With PBE, we obtain for CsCl-type cobalt monosilicide (remark: doubtful) a magnetic moment of 0.31 μB/atom.

With rSCAN, we obtain for Co₇Si₄ (cobalt silicide) (No. 187) a magnetic moment of 0.53 μB/atom.

With PBE+U, we obtain for NiLi₅Si₂O₈ (No. 5) a magnetic moment of 0.19 μB/atom.

Calculations on Cr₄S₃Se₃ (No. 146) (-0.8% axial strain in the [0001] direction) with LAK yield a magnetic moment of 0.00 μB/atom.

Calculations on HfTi₂VS₈ (hafnium titanium vanadium sulfide) (No. 10) with PBEsol yield a magnetic moment of 0.07 μB/atom.

Calculations on ReMoS₂Se₂ (No. 187) with PBE+D3(BJ) yield a magnetic moment of 0.07 μB/atom.

Calculations on WVSe₄ (tungsten vanadium selenide) (No. 187) (-2.25% axial strain in the [11̄00] direction) with LAK yield a magnetic moment of 0.16 μB/atom.

Calculations on the Sc-Zr-Mn-Co compound ScZrMnCo (No. 99) with LDA yield a magnetic moment of 0.16 μB/atom.

With SCAN, we obtain for spinel V₂MnO₄ a magnetic moment of 0.14 μB/atom. In experiments on it, the saturation moment per atom is 0.3 μB (spinel, 4.2 K).

Calculations on LiCaTiH₆ (lithium calcium titanium hydride) (No. 216) with r²SCAN yield a magnetic moment of 0.11 μB/atom.

Calculations on VAlO₃ (vanadium aluminum oxide) (No. 148) (-1.5% equibiaxial strain in (0001)) with revPBE yield a magnetic moment of 0.40 μB/atom.

With r²SCAN, we obtain for monoclinic Fe3Se4 (C2/m) (spins alternating (010) planes) a magnetic moment of 0.00 μB/atom. As measured, Fe3Se4 (C2/m) has a saturation moment per atom of 0.1671 μB (powder, experimental value quoted from Tewari 2020).

Calculations on Sn₂FeNbO₆ (tin iron niobium oxide) (No. 25) (under uniaxial strain of +1.6% in the [010] direction, other dimensions fixed) with rev-vdW-DF2 yield a magnetic moment of 0.50 μB/atom.

Calculations on Li2CrTe2 (P-4m2) with PBE yield a magnetic moment of 0.80 μB/atom.

Calculations on Mn₆IrPtN₂ (manganese iridium platinum nitride) (No. 123) with PBE (remark: doubtful) yield a magnetic moment of 1.32 μB/atom.

With LDA, we obtain for VPt₂S₆ (vanadium platinum sulfide) (No. 12) (fixed VPt₂Se₆ cell) a magnetic moment of 0.13 μB/atom.